First-principles data

EuGe2-type BaSi$_2$, -2.25% biaxial strain in the (11-20) plane by r²SCAN → lattice parameter a 4.001 Å, unit-cell edge length c 5.257 Å, ρ$_{calc}$ 4.335 g/cm^3, average nearest-neighbor distance 2.678 Å, minimum distance from Si to its nearest neighbors 2.393 Å, d$_{max}$ from Si to its first coordination shell 2.426 Å [experiment: BaSi2 (high-pressure form, EuGe2 type, P-3m1): density 4.26 g/cm³; unstrained BaSi2 (P-3m1): a = 4.061, c = 5.293 Å (polycrystal, powder XRD)]
Nb$_5$Pd (space group Cmmm, No. 65), +2% biaxial strain in the (010) plane by r²SCAN → lattice parameter a 4.752 Å, b lattice parameter 13.25 Å, unit-cell edge length c 3.387 Å, ρ$_{calc}$ 8.894 g/cm^3, average nearest-neighbor distance 2.773 Å, minimum distance from Nb to its nearest neighbors 2.750 Å
polar orthorhombic HfO$_2$ (space group Pca2$_1$, No. 29), at 5 GPa by r²SCAN → lattice parameter a 5.187 Å, b lattice parameter 4.978 Å, unit-cell edge length c 5.000 Å, ρ$_{calc}$ 10.83 g/cm^3, average nearest-neighbor distance 2.044 Å, minimum distance from Hf to its nearest neighbors 2.016 Å [experiment: HfO2 (phase not stated) at ambient pressure: density 10 g/cm³]
Ba$_2$Ag$_2$S$_2$Se (space group C2/m, No. 12), -1.5% biaxial strain in the (001) plane by HSE06 → lattice parameter a 14.85 Å, b lattice parameter 4.388 Å, unit-cell edge length c 6.360 Å, ρ$_{calc}$ 5.285 g/cm^3, average nearest-neighbor distance 2.716 Å, minimum distance from Ba to its nearest neighbors 3.126 Å
TiTaWRu (space group P4mm, No. 99) by r²SCAN → lattice parameter a 3.148 Å, unit-cell edge length c 6.348 Å, ρ$_{calc}$ 13.56 g/cm^3, average nearest-neighbor distance 2.723 Å
Zr2SnPtSe8 (space group P3m1) by r²SCAN+D3(BJ) → lattice parameter a 3.774 Å, unit-cell edge length c 23.94 Å, ρ$_{calc}$ 6.344 g/cm^3, average nearest-neighbor distance 2.649 Å
zinc-blende BeSe (space group F-43m), at 10 GPa by r²SCAN → lattice parameter a 4.988 Å, ρ$_{calc}$ 4.709 g/cm^3, average nearest-neighbor distance 2.160 Å, minimum distance from Be to its nearest neighbors 2.160 Å, d$_{max}$ from Be to its first coordination shell 2.160 Å, volumetric strain -9.783 % [experiment: BeSe (sphalerite, F-43m) at ambient pressure: density 4.315 g/cm³; BeSe (zincblende, F-43m) at ambient pressure: a = 5.11 Å]
ordered CsSbS$_{0.5}$Te$_{1.5}$ (space group P1, No. 1) by r²SCAN → lattice parameter a 6.830 Å, b lattice parameter 7.442 Å, unit-cell edge length c 7.630 Å, ρ$_{calc}$ 4.241 g/cm^3, average nearest-neighbor distance 2.875 Å
W$_2$CoB$_2$ (space group Immm, No. 71) by PBEsol → lattice parameter a 3.164 Å, b lattice parameter 4.528 Å, unit-cell edge length c 7.049 Å, ρ$_{calc}$ 14.74 g/cm^3, average nearest-neighbor distance 2.093 Å [experiment: a = 3.177 Å (quoted experimental cell, on the paper's own axes)]
AcInF$_6$ (space group R$\bar{3}$m, No. 166), at 8 GPa by r²SCAN → lattice parameter a 7.083 Å, unit-cell edge length c 7.283 Å, ρ$_{calc}$ 7.177 g/cm^3, average nearest-neighbor distance 2.104 Å, average In-site bond length (6 nearest neighbors) 2.038 Å
Cr$_2$Ta$_2$C$_3$ (space group C2/m, No. 12) by r²SCAN → lattice parameter a 10.33 Å, b lattice parameter 3.019 Å, unit-cell edge length c 5.149 Å, ρ$_{calc}$ 11.01 g/cm^3, average nearest-neighbor distance 2.022 Å, β (conventional cell) 109.4 °
ordered Ba$_{0.5}$Sr$_{0.5}$SeO$_3$ (space group R$\bar{3}$, No. 148) by r²SCAN → lattice parameter a 5.862 Å, unit-cell edge length c 18.12 Å, ρ$_{calc}$ 4.424 g/cm^3, average nearest-neighbor distance 1.895 Å
SrCo$_2$Al$_9$ (space group P6/mmm, No. 191) by r²SCAN → lattice parameter a 7.851 Å, unit-cell edge length c 3.899 Å, ρ$_{calc}$ 3.577 g/cm^3, average nearest-neighbor distance 2.500 Å [experiment: a = 7.899, c = 3.916 Å (powder XRD), density 3.49 g/cm³ (single crystal, measured density)]
Tl$_3$VSe$_4$ (space group I$\bar{4}$3m, No. 217), +1.5% biaxial strain in the (111) plane by r²SCAN → lattice parameter a 7.854 Å, ρ$_{calc}$ 6.723 g/cm^3, average nearest-neighbor distance 2.625 Å, minimum distance from V to its nearest neighbors 2.276 Å, d$_{max}$ from V to its first coordination shell 2.285 Å, perpendicular strain ε$_⊥$ along the (111) normal -1.911 %
SrHfP$_2$ (space group R$\bar{3}$m, No. 166) by r²SCAN → lattice parameter a 3.908 Å, unit-cell edge length c 20.62 Å, ρ$_{calc}$ 5.992 g/cm^3, average nearest-neighbor distance 2.759 Å
chalcopyrite MgSiAs$_2$ by r²SCAN → lattice parameter a 5.916 Å, unit-cell edge length c 10.69 Å, ρ$_{calc}$ 3.589 g/cm^3, average nearest-neighbor distance 2.424 Å [experiment: a = 5.908, c = 10.6 Å]